| formula | space group | system | measured | method | remark | result |
|---|---|---|---|---|---|---|
| SrMgGa4 | P6/mmm | - | - | DFT (PBEsol) | - | density of electronic states g(E) within roughly 0.2 eV on either side of the Fermi level 0.448 states/eV per atom |
| Pb3CaO4 | Cmmm | - | - | r2SCAN meta-GGA | - | polycrystalline shear modulus in the Voigt-Reuss-Hill approximation 47.12 GPa; Young's modulus E in the Hill approximation 122.5 GPa; ν_VRH 0.300; vL (polycrystal) 4.290 km s⁻¹; speed of sound (shear waves, polycrystal) 2.294 km s⁻¹; Debye temperature derived from elastic moduli 297.7 K |
| YFeO3 | R-3c | - | YFeO3 (perovskite, Pnma): density = 5.667 g/cm³ (from unit-cell volume) | r2SCAN meta-GGA | - | unit cell dimension a 5.504 Å; c lattice constant 13.00 Å; calculated density 5.631 g/cm3; avg. NN distance rNN 2.040 Å; minimum nearest-neighbour distance for Fe 2.000 Å |
| SnMo2S5Te | P3m1 | - | - | vdW-DF2 | - | V/N 23.1 Å3/atom |
| Re2Sn2S7Se | P3m1 | - | - | r2SCAN meta-GGA | - | magnetization M 0.44 μB per atom |
| NaCl-type SnSe | - | - | volume = 27.27 Å³/atom (diffraction) | TM | - | V/N 26.4 Å3/atom |
| Nb4Ru5Al | P4/mmm | - | - | DFT-LDA | - | density of electronic states g(E) within roughly 0.2 eV on either side of the Fermi level 0.911 states/eV per atom |
| YLuO3 | R-3c | - | - | SevenNet-l3i5+D3(BJ) (machine-learned potential) | without LO-TO splitting | highest phonon wavenumber at q = 0 (without LO–TO splitting) 659 1/cm |
| RuPN | Pmn21 | Pm order | - | RPA@r²SCAN | - | energy relative to the ordered Pmn21 structure 13.15 meV atom⁻¹ |
| C4H12Si | Pnma | - | - | HSE06+D3 | - | calculated direct band gap 7.199 eV |
| CrCu3Al2 | Cmmm | - | - | PBEsol+DMFT | - | calculated electronic band gap 0.00 eV |
| Ti4MnAu3 | P4/mmm | - | - | DFT-LDA | - | density of electronic states g(E) within roughly 0.2 eV on either side of the Fermi level 0.935 states/eV per atom; largest single-site spin moment (m_max) 0.000 μ_B |
| Ag3PrBi2 | P-3m1 | - | - | DFT (PBEsol) | - | density of electronic states g(E) within roughly 0.2 eV on either side of the Fermi level 1.695 states/eV per atom; spin polarization near EF 92.74 %; largest single-site spin moment (m_max) 2.058 μ_B |
| K2CdSiTe4 | Fmm2 | - | - | r2SCAN meta-GGA | - | electron effective mass 0.57 m₀ |
| Ca2Ir3Pb | R-3m | - | - | vdW-DF-cx | doubtful: it includes the strain energy of another functional's geometry | enthalpy of formation -0.22 eV atom⁻¹ |
| WTe2 | P-6m2 | biaxially strained by -1.5% in the (0001) plane | - | r2SCAN meta-GGA | - | hole eff. mass (directional harmonic avg.) 0.625 m₀ |